Simulation summary

MVS run on GeH4 in C2/c, #15 finished: calculated direct gap Eg,dir = 1.748 eV
PBEsol+U+D3(BJ) run on UCu2P2O10 in C2/m, #12 finished: calculated direct gap Eg,dir = 0.881 eV
HSE06 run on Ge6Si5C3 in Cm, #8 (remark: doubtful) finished: calculated direct gap Eg,dir = 0.246 eV
HSE06 run on Hg3AsCl3 in Pm, #6 finished: calculated direct gap Eg,dir = 1.180 eV, direction-averaged hole mass mh (harmonic mean) = 0.191 m0
SCAN0 run on Cu2CdO4 in I41/a, #88 finished: calculated direct gap Eg,dir = 2.704 eV
PBE0 run on ZnInSnN3 in Cc finished: calculated direct gap Eg,dir = 1.760 eV
B3LYP run on BaGe3Te4 in Pm, +1.5% biaxial strain in the (100) plane, other dimensions held finished: calculated direct gap Eg,dir = 1.462 eV
r2SCAN run on Ag2SiS3 in P21/c, #14, uniaxial [010] strain of +3%, laterally clamped finished: calculated direct gap Eg,dir = 1.953 eV
PBEsol run on LaTlSe2 in R-3m, #166 finished: calculated direct gap Eg,dir = 1.976 eV
evGW0@PBEsol run on In7Te10 in R32, #155, at 6 gigapascals finished: calculated direct gap Eg,dir = 1.519 eV
SCAN run on hexagonal LiO in P63/mmc, #194, biaxially strained by -3% in the (10-10) plane finished: calculated direct gap Eg,dir = 3.233 eV [experimental value: unstrained LiO (P63/mmc): optical gap = 3.0 eV (powder, 295 K, UV/Vis diffuse reflectance)]
DD-PBE0 run on Ba2NiPtO6 in P3m1, #156 finished: calculated direct gap Eg,dir = 2.544 eV
MN15 run on tetragonal BaTiO3 in P4mm, #99, [100]–[001] shear strain: +3.6% finished: calculated direct gap Eg,dir = 5.647 eV, median optical transition energy E_med = 10.77 eV [experimental value: unstrained BaTiO3 (tetragonal, P4mm): smallest direct gap = 3.13 eV (single crystal, 298 K, from k^2 extrapolation, optical absorption edge)]
SCAN0 run on Ag2CdSnTeS2Se in Cm, #8, +2.4% axial strain in the [010] direction finished: calculated direct gap Eg,dir = 1.576 eV
r2SCAN+D3(BJ) run on CsCdAlP2 in C2/m, #12 finished: calculated direct gap Eg,dir = 1.454 eV
HSE06 run on Cd5MgSTe5 in Pmm2, #25 finished: calculated direct gap Eg,dir = 1.693 eV, median optical transition energy E_med = 5.469 eV
HSE06 run on FeGe2C6P6 in P-31m, #162 finished: calculated direct gap Eg,dir = 1.466 eV
BEEF-vdW run on CO in Pnma, #62, at 0.5 gigapascals finished: calculated direct gap Eg,dir = 5.779 eV
revPBE0 run on SrLi2O2 in I41/amd, #141 finished: calculated direct gap Eg,dir = 5.557 eV
PBEsol0 run on BeCd3S4 in I-42m, #121, +1% axial strain in the [110] direction finished: calculated direct gap Eg,dir = 3.214 eV
r2SCAN+rVV10 run on Ga2STe2 in C2/m, #12, [001]–[010] shear strain: +3.6% finished: calculated direct gap Eg,dir = 1.158 eV
rVV10 run on C4H6O2S2 in P-1, #2 finished: calculated direct gap Eg,dir = 2.300 eV
HSE06 run on Ba4BiI5 in Immm, #71, [010]–[001] shear strain: +2.25% finished: calculated direct gap Eg,dir = 1.879 eV
DD-RSH-CAM run on CH4N2Te in Pnma finished: calculated direct gap Eg,dir = 5.006 eV
HSE06+D3(BJ) run on C8H6N2O2Se4 in P-1 finished: calculated direct gap Eg,dir = 1.391 eV, direction-averaged hole mass mh (harmonic mean) = 0.530 m0
GW (G₀W₀@HSE06) run on GaBN2 in P-4m2, #115 finished: calculated direct gap Eg,dir = 5.372 eV
TPSSh run on RuAg2O2F4 in C2/m, #12 finished: calculated direct gap Eg,dir = 1.700 eV
HSE06 run on AgBC4PN3 in R3m finished: calculated direct gap Eg,dir = 5.216 eV
r2SCAN-L run on CuBi2S3F in P21/m, #11, +1% axial strain in the [010] direction (remark: doubtful: the gap is so narrow that the bands may be crossed or inverted) finished: calculated direct gap Eg,dir = 0.166 eV
B3PW91 run on 4H-SnS2 in P63mc, #186 finished: calculated direct gap Eg,dir = 2.747 eV [experimental value: SnS2 (CdI2 type (C6), P-3m1): smallest direct gap = 2.88 eV (direct transition, optical absorption)]
rVV10 run on C3H2F6O4S2 in P21 finished: calculated direct gap Eg,dir = 5.286 eV
DD-RSH-CAM run on C30H32N2O2 in P-1, #2, at 3 gigapascals finished: calculated direct gap Eg,dir = 2.117 eV